Calculated properties

Within PET-MAD-S 1.6 (machine-learned potential), omega-Zr in P6/mmm is found to have a shear modulus (Hill average) of 47.28 GPa, a Young's modulus (Hill average) of 120.3 GPa, an elastic constant C11 of 171.4 GPa, an elastic constant C12 of 70.55 GPa, an elastic constant C13 of 27.95 GPa and an elastic constant C33 of 197.3 GPa. As measured, it has a shear modulus of 45.1 GPa (ultrasonic interferometry at 6.9-10.9 GPa) and a Young's modulus of 118.3 GPa (ultrasonic velocities).

Within RPBE, ordered Hg0.5Zn0.5S0.75Se0.25 in P3m1 (remark: doubtful) is found to have a shear modulus (Hill average) of 15.00 GPa, a Young's modulus (Hill average) of 40.92 GPa, an elastic constant C11 of 65.81 GPa, an elastic constant C12 of 42.10 GPa, an elastic constant C13 of 36.75 GPa and an elastic constant C33 of 93.20 GPa.

Within r2SCAN+D4, cubic InN is found to have a shear modulus (Hill average) of 54.86 GPa, a Young's modulus (Hill average) of 145.7 GPa, an elastic constant C11 of 179.2 GPa, an elastic constant C12 of 122.5 GPa and an elastic constant C44 of 85.25 GPa.

Within MACE-MPA-0 (machine-learned potential), Mo3TiN4 in P-6m2 is found to have a shear modulus (Hill average) of 177.7 GPa, a Young's modulus (Hill average) of 458.6 GPa, an elastic constant C11 of 595.3 GPa, an elastic constant C12 of 241.4 GPa, an elastic constant C13 of 220.0 GPa and an elastic constant C33 of 742.7 GPa.

SnHfSSe3 in P3m1 was studied in SevenNet-l3i5+D3(BJ) (machine-learned potential), where its shear modulus (Hill average) equals 18.88 GPa, its Young's modulus (Hill average) equals 48.35 GPa, its elastic constant C11 equals 104.5 GPa, its elastic constant C12 equals 37.79 GPa, its elastic constant C13 equals 16.25 GPa and its elastic constant C33 equals 35.64 GPa.

CuCo in Imma was studied in PET-OMat-S (machine-learned potential), where its shear modulus (Hill average) equals 68.41 GPa, its Young's modulus (Hill average) equals 181.0 GPa, its highest zone-centre vibration of the computed cell equals 281.6 cm⁻¹, its energy relative to the R-3m order equals 17.27 meV/atom, its Poisson's ratio (Hill average) equals 0.323 and its longitudinal speed of sound in a polycrystal equals 5.398 km/s.

ordered Sc0.5Ga0.5N in P4/mmm was studied in DFT-LDA, where its shear modulus (Hill average) equals 150.6 GPa, its Young's modulus (Hill average) equals 369.0 GPa, its elastic constant C11 equals 457.2 GPa, its elastic constant C12 equals 82.53 GPa, its elastic constant C13 equals 140.5 GPa and its elastic constant C33 equals 372.9 GPa.

ordered Ga0.5Al0.5As in P3m1 was studied in GGA-PBEsol, where its shear modulus (Hill average) equals 40.03 GPa, its Young's modulus (Hill average) equals 101.2 GPa, its elastic constant C11 equals 130.4 GPa, its elastic constant C12 equals 48.06 GPa and its elastic constant C13 equals 33.66 GPa.